DFT results

Compound, Symmetry, Case, Functional, Remark, Result, lab value
CsOs2O6, "Fd-3m, cubic", -, PBE+D3, -, net spin moment 0.0 μB/atom, -
AgBiP2Se6, "R-3, rhombohedral", -, revTPSS, -, ΔEf -0.2 eV/atom, -
GaSb (gallium antimonide), -, on the r2SCAN+rVV10 structure, "G0W0 from r2SCAN, plus r2SCAN's shift by spin-orbit coupling", -, calculated minimum direct band gap 0.70 eV, "band gap = 0.72 eV (sphalerite, at Γ)"
rhombohedral potassium iodate, -, -, r2SCAN0, -, calculated band-gap energy 4.9 eV, "KIO3 (P1): optical gap = 4.02 eV (single crystal, 298 K, optical absorption edge)"
Ba2V4Te3O18, "C2/c, monoclinic", -, PBE+U, -, a-axis lattice constant 20.469 Å; cell length b 5.785 Å; cell parameter along the c axis 14.902 Å; β 99.23 °, -
Ni2B (dinickel boride), "I4/mcm, tetragonal", -, HSE06+D3, -, a-axis lattice constant 4.847 Å; cell parameter along the c axis 4.192 Å, "a = 4.991, c = 4.247 Å (XRD)"
Cr2O3, R-3c, -, optB88-vdW, -, a-axis lattice constant 4.927 Å; cell parameter along the c axis 13.771 Å, "a = 4.961, c = 13.599 Å"
CaGa2O4, Pna21, -, r2SCAN+D3, "of the electrons alone, at long wavelengths", RI 1.82; Δn 0.0439, "CaGa2O4 (phase not stated): refractive index = 1.778 (at 589 nm, greatest principal value)"
tetragonal PWO, -, on the r2SCAN structure, G0W0 from HSE06, -, calculated band-gap energy 5.3 eV, band gap = 3.9 eV (scheelite)
CoS2, Pa-3, -, OFR2, -, K0 126 GPa, bulk modulus = 94 GPa (X-ray diffraction in a diamond anvil cell)
CdSb, Pbca, -, rVV10, -, average volume per atom 31 A^3/atom, volume = 28.46 Å³/atom (diffraction)
bismuthinite (Bi2S3), Pnma, -, r2SCAN+rVV10, -, single-crystal elastic constant C33 68.7 GPa; single-crystal elastic constant C44 33.7 GPa; single-crystal elastic constant C66 7.2 GPa, -